Calculated properties

MgHg2Be2S5 (space group I-4m2, No. 119), in the unit cell of MgHg2Be2Se5 | B3LYP | theoretical band gap 2.27 eV
FeCoGa (space group P63/mmc) | DFT (PBEsol) | theoretical band gap 0.00 eV
Mg2In4AlZnSn4 (space group I222, No. 23), -1.5% biaxial strain parallel to (010) | hybrid DFT (HSE06) | theoretical band gap 0.00 eV
V9Mo4 (space group R-3m, No. 166) | hybrid DFT (HSE06) | theoretical band gap 0.00 eV
La3IrNi2Pb3 (space group P-62m), -2.25% biaxial strain in the (0001) plane, other dimensions held | DFT (PBEsol) | theoretical band gap 0.00 eV
Al5Pt4Mn (space group P4/mmm, No. 123) | PBEsol+DMFT | theoretical band gap 0.00 eV
ZrMnO4 (space group P21/c, No. 14), at 1.5 GPa | hybrid DFT (HSE06) | theoretical band gap 2.37 eV
NaSbTe2 (space group Amm2, No. 38), P1 ordered phase, 50% dissimilar pairs | hybrid DFT (HSE06) | theoretical band gap 0.94 eV; vs observed: NaSbTe2 (alloy, Fm-3m): band gap = 0.47 eV
ZrAu2Al (space group Fm-3m, No. 225) | LDA (VWN)+SOC | theoretical band gap 0.00 eV
MnCo4Ga3 (space group Pmmm, No. 47) | N12 | theoretical band gap 0.00 eV
B20 CoSi (space group P213, No. 198), -1% uniaxial strain parallel to [111] | DFT (LDA) | theoretical band gap 0.00 eV
AgBi2PSe2 (space group I-4m2, No. 119) | DFT (PBEsol) | theoretical band gap 0.00 eV
ScAlTa2O8 (space group P2) | hybrid DFT (HSE06) | theoretical band gap 5.17 eV
AuCoO2 (space group R-3m, No. 166) | hybrid DFT (HSE06) | theoretical band gap 1.36 eV
Li7Mg5Ni4Ag2 (space group Cm, No. 8) | DFT (PBEsol) | theoretical band gap 0.00 eV
LaTaN2O (space group Fmmm, No. 69), -1.5% uniaxial strain parallel to [100] | HSE03 | theoretical band gap 1.45 eV; vs observed: unstrained LaTaN2O (phase not stated): optical gap = 2.0 eV (powder, diffuse reflectance onset)
orthorhombic perovskite CaZrO3 | hybrid DFT (HSE06) | theoretical band gap 5.68 eV
IrCu (space group Pm-3m) | hybrid DFT (HSE06) | theoretical band gap 0.00 eV
Ti5Al2C3 (space group R-3m) | hybrid DFT (HSE06) | theoretical band gap 0.00 eV
C4H10Cl2N6O4Zn (space group P21/c, No. 14) | DFT (PBEsol) | theoretical band gap 4.54 eV
C10H7F2N3O (space group P-1, No. 2), at 0.5 GPa | HSE06+D3 | theoretical band gap 4.31 eV
Hf3Co6B3Si2Ge (space group Fmm2), -2.25% biaxial strain in the (001) plane | HISS | theoretical band gap 0.00 eV
Fe3Co3Pt2 (space group Pmm2) | DFT (LDA) | theoretical band gap 0.00 eV
ordered In0.625Ga0.375Se (space group P3m1, No. 156), -1% uniaxial strain parallel to [11-20] | HSE06@PBE | theoretical band gap 1.17 eV